According to r2SCAN, a neutral aluminum-site vacancy in La₃CoAl₃Sn₂ (P31m, No. 157) (simulation box of 27 atoms) has a mean outward shift of the defect site's first shell of neighbours of 0.033 Å and a largest shift of a host atom of 0.385 Å.
At the SOGGA level, FePtPd₆Ni₈ (Cmmm, No. 65) shows a net moment of 0.7 μB/atom.
According to MS1, a free-standing 2D crystal of ordered W₀.₅Mo₀.₅SSe (P2/m, No. 10) (3 ML) (remark: doubtful) has an ionization energy of 5.6 eV.
At the vdW-DF-cx level, a neutral ruthenium self-interstitial in ZrRuI₆ (P31m, No. 157) (supercell size: 24 atoms, reference: pure elements) shows a defect formation energy of 3.0 eV.
At the rVV10 level, antimony at the molybdenum position in monoclinic ZnMoO₄ (on 1 of 4 sublattice sites) (remark: doubtful: it includes the strain energy of another functional's geometry) shows a substitution energy of 4.6 eV.
At the PBEsol level, Mg₂YCu₉ (C2/m, No. 12) shows a density of states within about 0.4 eV of the Fermi level of 0.425 states/eV per atom.
At the rev-vdW-DF2 level, the (001) surface of Ir5Rh4 (Immm) (17.1 Å film) (remark: doubtful: it includes the strain energy of another functional's geometry) shows a surface energy of 3.3 J/m2.
At the LDA level, In5As2Sb3 (R-3m) shows a density of states within about 0.2 eV of the Fermi level of 0.555 states/eV per atom.
According to HSE06, arsenic at the tin position in alpha-SnS (on 1 of 16 sublattice sites) (remark: doubtful: it includes the strain energy of another functional's geometry) has a substitution energy of 1.9 eV.
According to r²SCAN+rVV10, YGaCl₄ (C2/m, No. 12) has a shear modulus (Hill average) of 7.60 GPa, a Young's modulus (Hill average) of 19.62 GPa and a Poisson's ratio (Hill average) of 0.291.
At the PBEsol level, Cu2Al (P-3m1) shows a density of states within about 0.2 eV of the Fermi level of 0.223 states/eV per atom.
At the HSE06 level, phosphorus at the carbon position in TaMoCN (P-3m1, No. 164) (on 1 of 8 sublattice sites) shows a density of states within about 0.4 eV of the Fermi level of 0.248 states/eV per atom.
According to LDA, the SrAg₂Zn(11-20) surface (R3m, No. 160) (4.5 Å thick layer) has a work function of 3.5 eV.
At the r2SCAN level, RbLaSe₂ (R-3m, No. 166) shows a volume of 34 Å³/atom. In the lab, it shows a volume of 33.60 Å³/atom (153 K, diffraction).
At the PBEsol level, Ca₄FeO₅ (I4/m, No. 87) shows a density of states within about 0.2 eV of the Fermi level of 0.404 states/eV per atom, a spin polarisation near the Fermi level of -100 % and a largest spin moment on one atom of 3.510 μB.
According to r²SCAN+rVV10, NbC (P-6m2, No. 187) has a volume of 12 Å³/atom. Experiment gives NbC (Fm-3m) a volume of 11.16 Å³/atom (diffraction).
According to HSE06, tin at the aluminum position in InGa₄AlSb₆ (Pm, No. 6) (on 1 of 4 sublattice sites) (remark: doubtful: it includes the strain energy of another functional's geometry) has a substitution energy of 1.1 eV.
At the HSE06 level, the zinc-blende BeO(1 1 0) surface (13.4 Å thick layer) shows a surface energy of 1.5 J/m2.
According to LDA, a neutral silicon-on-manganese antisite defect in LaYMn₄Si₄ (P4/mmm, No. 123) (supercell size: 30 atoms, reference: pure elements) (remark: doubtful: it includes the strain energy of another functional's geometry) has a defect formation energy of 0.4 eV.
At the r²SCAN+rVV10 level, a neutral H interstitial in In6AlAs6Sb (R3m) (42-atom cell, from the pure elements) (remark: doubtful: it includes the strain energy of another functional's geometry) shows a defect formation energy of 1.0 eV.
At the HISS level, the (11-20) surface of BaAgZn2 (R3m) (6.7 Å film) shows a density of states within about 0.2 eV of the Fermi level of 0.410 states/eV per atom.
At the r2SCAN level, ZrTi3Fe2As3 (Amm2) shows an energy of formation of -0.8 eV/atom.
According to LDA, the Sc₂ZrCoCu₂Al₃(0 1 0) surface (Amm2, No. 38) (5.7 Å thick layer) (remark: doubtful: it includes the strain energy of another functional's geometry) has a surface energy of 1.8 J/m2.
At the PBEsol level, a neutral rhodium-site vacancy in BaRh₂Zn₂ (I4/mmm, No. 139) (supercell size: 25 atoms, reference: pure elements) shows a defect formation energy of 0.4 eV.
At the LDA level, a neutral Te vacancy (8-fold site) in Sc7As2Te2 (Imm2) (33-atom cell) (remark: doubtful: the average over energy may be far from the value at the Fermi level itself, and can even change the other way) shows a density of states within about 0.4 eV of the Fermi level of 1.112 states/eV per atom.
According to TASK, ordered BiSbS₁.₅Te₁.₅ (P2/m, No. 10) has a hole mass (harmonic mean over directions) of 0.330 m_e.
At the MACE-MPA-0 (machine-learned potential) level, vanadium at the silicon position in CdSiSb₂ (I-42d, No. 122) (on 1 of 8 sublattice sites) shows a substitution energy of 1.0 eV.
At the HSE06 level, a slab cut parallel to the (10-10) plane of Y₂RhGa₃ (≈14-Å-thick layer with the outermost Ga substituted by Al, indices in the ordered crystal's lattice basis) shows a work function of 3.2 eV.
At the PBEsol+DMFT level, molybdenum at the niobium position in ZrNbAlC (P6₃mc, No. 186) (on 1 of 8 sublattice sites) shows a largest lasting moment of a d shell in the paramagnet of 0.094 μB and a largest instantaneous moment of a d shell of 1.759 μB.
At the r²SCAN+SOC level, a neutral zirconium-on-gold antisite defect in ZrAuIn (P6₃/mmc, No. 194) (simulation box of 36 atoms) shows a density of states within about 0.4 eV of the Fermi level of 0.501 states/eV per atom.
According to BEEF-vdW, As substituting for Si (11-fold site) in Ni2Si (P-62m) (1 in 9) (remark: doubtful: the average over energy may be far from the value at the Fermi level itself, and can even change the other way) has a density of states within about 0.4 eV of the Fermi level of 0.333 states/eV per atom.
At the HSE06 level, the HfCo₆Si₆(10-11) surface (P6/mmm, No. 191) (7.3 Å thick layer) shows a density of states within about 0.2 eV of the Fermi level of 0.358 states/eV per atom.